## orthorhombic CS₂ (Pbcn), at 6 GPa
r2SCAN+D3(BJ) results
unit-cell parameter a: 5.287 Å
b: 6.782 Å
lattice constant c: 6.310 Å
mass density: 2.235 g/cm^3
⟨d_NN⟩: 1.545 Å
experiment: CS2 (Cmce) at ambient pressure: density 1.554 g/cm³

## delta-SnAu, -1% biaxial strain in the (0001) plane
PBEsol+D3(BJ) results
electronic DOS in a window of about ±0.2 eV centered on the Fermi energy: 0.327 states/eV per atom
Fermi-surface average of v_F: 11.47 10⁵ m/s
strain energy E_s: 2.984 meV atom⁻¹
direction-averaged in-plane stress σ_ip (positive for tension): -1.807 GPa

## monoclinic Sn₃HfS₄Te₄ (C2)
BEEF-vdW results
electronic DOS in a window of about ±0.4 eV centered on the Fermi energy: 0.350 states/eV per atom

## TiMo2TaTe8 (P-6m2)
HSE06 results
electronic DOS in a window of about ±0.4 eV centered on the Fermi energy: 0.213 states/eV per atom

## tetragonal SnVO₄ (I4₁md), spins up-down-up-down
LDA results
magnetic moment: 0.00 Bohr magnetons per atom

## Ba2CdSe2F2 (P-4m2)
WC results
ΔE_f: -2.41 eV per atom

## tetragonal WHf₃O₈ (P4̄m2)
SevenNet-0 (machine-learned potential) results
elastic modulus C44: 14.77 GPa
Poisson's ratio ν_H in the Hill approximation: 0.356

## monoclinic InAgCdMgS₄ (Cm), +1.8% shear strain between [001] and [010]
HSEsol results
calculated minimum direct band gap: 1.428 eV
median photon energy hν for optical transitions: 6.859 eV

## SrCo3V4O12 (Im-3), on the lattice of CaCo3V4O12
BEEF-vdW results
maximum local spin moment: 1.448 Bohr magnetons

## triclinic C₅H₁₆N₂O₁₀P₂ (P1̄), at 1 GPa
LDA results
remark: doubtful
hole eff. mass (directional harmonic avg.): 4.885 m_0

## tetragonal Ge₂SnS₂Te (I4/mmm)
PET-MAD-S 1.6 (machine-learned potential) results
wavenumber of the lowest-lying optical phonon at the Brillouin zone centre (negative if imaginary): -139.8 cm-1

## triclinic C₁₀H₁₂O₈ (P1̄), at 2 GPa
HSE06+D3 results
unit-cell parameter a: 4.730 Å
b: 6.955 Å
lattice constant c: 8.361 Å
mass density: 1.677 g/cm^3
⟨d_NN⟩: 1.165 Å
shortest C nearest-neighbour distance: 1.081 Å

## orthorhombic W₄TaZrTi₂Si₄ (Amm2), on the lattice of Hf2ZrTaW4Si4
r2SCAN results
calculated bandgap energy: 0.00 eV

## L12 AgPt₃ (Pm3̄m), -0.5% uniaxial strain along [110]
PBEsol results
calculated bandgap energy: 0.00 eV

## hexagonal FeO (P6₃/mmc), spins parallel
r2SCAN results
electronic DOS in a window of about ±0.4 eV centered on the Fermi energy: 0.499 states/eV per atom
spin polarization ratio near the Fermi energy: -95.10 %
maximum local spin moment: 3.470 Bohr magnetons
experiment: FeO (Fm-3m): ordered moment 4.03 μB (for Fe, for the composition Fe₀.₉₉O, at 8 K, by neutron diffraction, on a powder)

## tetragonal Pd₂Mo₃ (I4/mmm)
r2SCAN results
volume: 15.1 A^3/atom